Calculated properties

PBEsol gives Ni2In2SnSb (P-4m2) a DOS within ~0.2 eV of E_F of 0.440 states/eV per atom.
PBE+D3(BJ) gives ordered W0.5Mo0.5SeTe (P2_1/m, No. 11) ((001)-plane biaxial strain: -1.6%) a calculated E_g of 0.0 eV.
PBE predicts that NbWSe4 (P-6m2) (-3% uniaxial strain along [1-100]) has a calculated E_g of 0.0 eV.
PET-OMat-S (machine-learned potential) predicts that Co1 Sn4 Th1 (Cmcm, No. 63) (remark: doubtful: it relaxed to a cell whose proportions differ from the given one's by over 8%) has a wavenumber of the lowest-lying optical phonon at the Brillouin zone centre (negative if imaginary) of 37.60 cm-1.
PBEsol predicts that NaCl-type ZnTe (remark: without LO-TO splitting) has a highest Γ-point phonon frequency of 84 cm-1. In experiments on ZnTe (zinc blende, F-43m), the highest zone-centre phonon is 177 cm⁻¹ (single crystal, 300 K, off-resonance Raman).
PBEsol predicts that C2 Ge1 Pb1 (P-4m2, No. 115) (uniaxial strain ε = -1% along [110]) (remark: without LO-TO splitting) has a highest Γ-point phonon frequency of 637 cm-1.
LDA predicts that Fe2 O6 Pb1 Sr1 (P4/mmm, No. 123) has a DOS within ~0.2 eV of E_F of 0.330 states/eV per atom, a DOS spin polarization near E_F of -11.26 % and a largest local magnetic moment (spin contribution) of 2.553 μ_B.
PBE+U+D4 gives Au1 Cs2 Cu1 O2 (C2/m, No. 12) a hole effective mass m_h* harmonically averaged over directions of 0.682 m0, an arithmetic mean of the Voigt and Reuss shear moduli of 6.01 GPa, a Hill Young's modulus E_H of 16.26 GPa, a Voigt-Reuss-Hill Poisson ratio ν_VRH of 0.353 and an isotropic aggregate V_P of 2.205 km/s.
LDA gives Na1 Ni1 O2 (Cmcm, No. 63) (treated as non-magnetic) (remark: doubtful: it includes the strain energy of another functional's geometry) an energy with respect to the ferromagnetically initialized state of 118.4 meV per Ni atom.
PBEsol predicts that Mo2 Ni3 P1 (P6_3/mmc, No. 194) has a mean atomic volume of 12 Å³ per atom.
LDA predicts that Bi1 F1 O1 (Pbcm, No. 57) has a mean atomic volume of 14 Å³ per atom. Measurements on Bi1 F1 O1 (P4/nmm) find a volume of 14.66 Å³/atom (diffraction).
HSE06@PBE predicts that cubic MgZrF6 has a calculated E_g of 9.5 eV.